DFT results

Calculations on As4 Ni4 Zr3 [No. 6] with GGA-PBEsol yield a bulk elastic modulus of 150 GPa.

With HSE, we obtain for Ca2 F8 K1 La1 [No. 139] a calculated bandgap of 8.98 eV.

With r²SCAN, we obtain for the Mg1 Ni1 P1(100) surface [No. 62] (NM calculation) an E_vac − EF of 2.89 eV.

With r²SCAN, we obtain for the Cu1 Ga1 Mn1 S3(010) surface [No. 8] a surface energy of 0.53 J/m2.

With phonons alone in PBEsol, with the spins held in order, at 300 K, we obtain for B2 MnNi [Pm-3m] a mean free path of conduction electrons at 300 K limited by lattice vibrations alone of 61.3 nm and a phonon-limited electrical resistivity at 300 K of 3.24 μΩ-cm.

Calculations on In3 Mg2 Pd3 [No. 193] with MS2 yield a magnetic moment per atom of 0.00 Bohr magnetons per atom.

Calculations on the pyrite-type zinc diselenide(100) surface with r²SCAN+rVV10 yield an ionization potential of 5.18 eV.

With r²SCAN, we obtain for Pr6Ni2N [P21/c] a bulk elastic modulus of 52 GPa.

With r²SCAN+DMFT at 600 K with a fixed double counting, we obtain for C3 Fe17 Tm2 [No. 166] a change in resistivity ρ on lowering the assumed scattering rate from Γ to Γ/10 of 6 %, a DMFT-calculated S²/ρ in the PM phase at 600 K of 0.0 μW/(cm K²) and a κel (DMFT, PM phase, T = 600 K) of 13.3 W/(m K).

With Boltzmann equation in r²SCAN+rVV10, we obtain for Cr1 N5 Sr5 [No. 12] an off-diagonal share of the lattice thermal conductivity at 300 K from r2SCAN Boltzmann transport of 4.97 %, a ratio of largest to smallest principal lattice thermal conductivity at 300 K from the phonon Boltzmann equation at the r²SCAN level of 1.99, a smallest principal value of the lattice thermal conductivity tensor at 300 K from the Boltzmann transport equation with r²SCAN of 2.46 W/(m K), a r2SCAN Boltzmann-equation mean phonon linewidth relative to frequency at 300 K of 1.99 % and an average lattice thermal conductivity at 300 K (r2SCAN+rVV10) of 4.04 W/(m K).

With r²SCAN, we obtain for Cd1 F6 Ir1 [No. 148] a bulk elastic modulus of 29 GPa.

Calculations on Au3 In4 La1 [No. 123] with r²SCAN+rVV10 yield a formation energy from the elements of -0.54 eV atom⁻¹.

With r²SCAN, we obtain for Sr3Ta5O15 [P4/mbm] a calculated bandgap of 0.00 eV.

Calculations on chalcopyrite zinc silicon phosphide [No. 122] with r²SCANh yield a calculated bandgap of 2.03 eV. Experimentally, it has a band gap of 2.15 eV (chalcopyrite, single crystal, 77 K, pseudodirect, lowest of three valence bands, polarized optical absorption).

With Boltzmann equation in r²SCAN+rVV10, we obtain for Cu1 Te4 Y5 [No. 87] (remark: without scattering by electrons; metallic, and in good metals electrons carry most of the heat; the lattice part leaves out scattering by electrons, so may be too high) a ratio of largest to smallest principal lattice thermal conductivity at 300 K from the phonon Boltzmann equation at the r²SCAN level of 1.73, a smallest principal value of the lattice thermal conductivity tensor at 300 K from the Boltzmann transport equation with r²SCAN of 6.40 W/(m K) and a κl,avg (300 K, phonon BTE, r2SCAN) of 7.96 W/(m K).

Calculations on lanthanum tritelluride (LaTe3) [No. 63] with r²SCAN, from the optical spectrum yield a plasma frequency ωp of the free electrons of 5.73 eV.

With r²SCAN, we obtain for Cr3 Cu2 Se8 Ti1 [No. 166] a plasma frequency anisotropy ωp,mid/ωp,max along the principal axes of 0.92, a solar absorptance of a flat surface of 64 %, a luminous transmittance in daylight (10 nm film) of 37 %, a plasmonic figure of merit −ε′/ε″ at 633 nm of 0.00, a reflectance at 633 nm of 38 % and a polarization contrast in reflectance at 633 nm of 3 points.

With HSE, we obtain for Cd5Te4Se [I-4] a calculated minimum vertical gap between the valence and conduction bands of 1.52 eV. As measured, Cd5Te4Se (alloy, F-43m) has a band gap of 1.43 eV (photoluminescence).

Calculations on Al2 Se2 Te1 [No. 109] with AFQMC on cohesion (with the RPA's size correction) yield an AFQMC cohesive energy of 3.86 eV atom⁻¹ and a correlation fraction of the cohesive energy (E_coh^corr/E_coh) of 38 %.

Calculations on Ba1 Nb4 O6 [No. 123] with G0W0 from r²SCAN yield a G0W0 band narrowing at the Fermi level (r2SCAN starting point) of -1 %, an occupied bandwidth from G₀W₀ on top of r²SCAN of 8.91 eV and a Fermi-level renormalisation factor Z from single-shot GW on r²SCAN of 0.657.

With r²SCAN, we obtain for Ge1 In2 N4 Zn1 [No. 7] a magnetic moment per atom of 0.00 Bohr magnetons per atom.

With r²SCAN+rVV10, we obtain for orthorhombic bismuth manganite a maximum magnetic moment on an individual atom of 3.42 μ_B, a spontaneous magnetization of 0.79 T, an absolute DOS spin polarization at EF of 100 % and a ferromagnetic stabilization energy relative to the lowest competing magnetic order of 33 meV per magnetic atom. In the lab, BiMnO3 (monoclinic perovskite, C2) shows an ordered moment of 3.2 μB (for Mn, 20 K, neutron powder diffraction). In the lab, BiMnO3 (phase not stated) shows a saturation moment per atom of 0.72 μB (polycrystal, bulk).

With Meep, on r²SCAN, we obtain for LiMg2Ga [Fm-3m] a wire-grid PER at 365 nm of 29.8 dB and a pass-axis transmittance of the wire grid at 365 nm of 81 %.

Calculations on rhombohedral perovskite LaCuO3 with r²SCAN+U yield a Λ50 (r2SCAN+U phonon BTE, 300 K) of 2.8 nm and a 4-phonon to total scattering rate ratio τ_4ph⁻¹/τ_tot⁻¹ for heat-carrying modes (phonon BTE, r2SCAN+U, 300 K) of 15.0 %.

With r²SCAN, with independent particles, we obtain for Fe3 Pd13 [No. 38] a film extinction coefficient at 193 nm of 1.64, an index of refraction of the film at 193 nm of 0.94 and a layer thickness d (OD = 3, λ = 193 nm) of 69 nm.

Calculations on LaCrOSe2 [Pnma] with r²SCAN (remark: the magnetic order is undecided) yield a magnetic moment per atom of 0.60 Bohr magnetons per atom.

With r²SCAN, from the Fermi surface, we obtain for Ta2Al4C5 [R-3m] a direction-averaged plasma frequency of 2.93 eV.

Calculations on Cu2 Mg1 O8 P2 [No. 1] with Boltzmann equation in r²SCAN+U yield a κC/(κP + κC) at T = 300 K (r2SCAN+U phonon BTE) of 5.00 % and an average phonon linewidth-to-frequency ratio at 300 K from the Boltzmann transport equation with r2SCAN+U of 1.80 %.

Calculations on titanium pyrophosphate (TiP2O7) [No. 4] with r²SCAN+U yield a formation energy from the elements of -2.75 eV atom⁻¹.

Calculations on K2CN2 [C2/m] with r²SCAN+rVV10 yield a theoretical density of 2.24 g/cm3, an E_hull (compound itself excluded from the hull) of -167 meV atom⁻¹ and an atomisation energy per atom of 4.46 eV atom⁻¹.

Calculations on MgFe2PdO6 [R3] with HSE yield a calculated bandgap of 2.70 eV.

Calculations on Sr4GeI4 [C2/m] with r²SCAN+rVV10 yield a theoretical density of 4.28 g/cm3, an E_hull (compound itself excluded from the hull) of -18 meV atom⁻¹ and an atomisation energy per atom of 3.54 eV atom⁻¹.